Q: What does DFT-LDA give for a sheet of gamma-InSe (R3m) (1 layer)?
A: The computed band gap is 1.46 eV.
Experiment gives InSe (R3m) a band gap of 1.67 eV (nanostructure, 3 layers, 300 K, Photoluminescence).

Task: estimate the r2SCAN meta-GGA result for InTiF4 (P-43m).
Answer: computed band gap 0.00 eV

Task: estimate the DFT (PBE) result for Mg3Cd3Te5S (P31m).
Answer: computed band gap 1.27 eV

Task: estimate the DFT-LDA result for ordered Ge0.5Si0.5P (Cm).
Answer: computed band gap 0.27 eV

Task: estimate the HSE06@PBE result for an atomically thin sheet of 1T-SnSe2 (P-3m1) (2 layers thick).
Answer: computed band gap 1.25 eV
In the lab, bulk SnSe2 (P-3m1) shows a band gap of 1.23 eV (piezoreflectance and absorption).

Q: What does DFT (PBEsol) give for ordered Sn0.5Ge0.5Te (110) (P4/mmm) (12.2 Å thick layer)?
A: The computed band gap is 0.33 eV.

Q: What does DFT (PBEsol) give for Ti2CoCuSb2 (11-20) (R3m) (6.3 Å thick layer)?
A: The computed band gap is 0.00 eV.

Task: estimate the PW91+SOC result for the (0001) facet of gray antimony (Sb) (3.7 Å thick layer).
Answer: computed band gap 0.78 eV
As measured, bulk Sb (amorphous) has a band gap of 0.1 eV.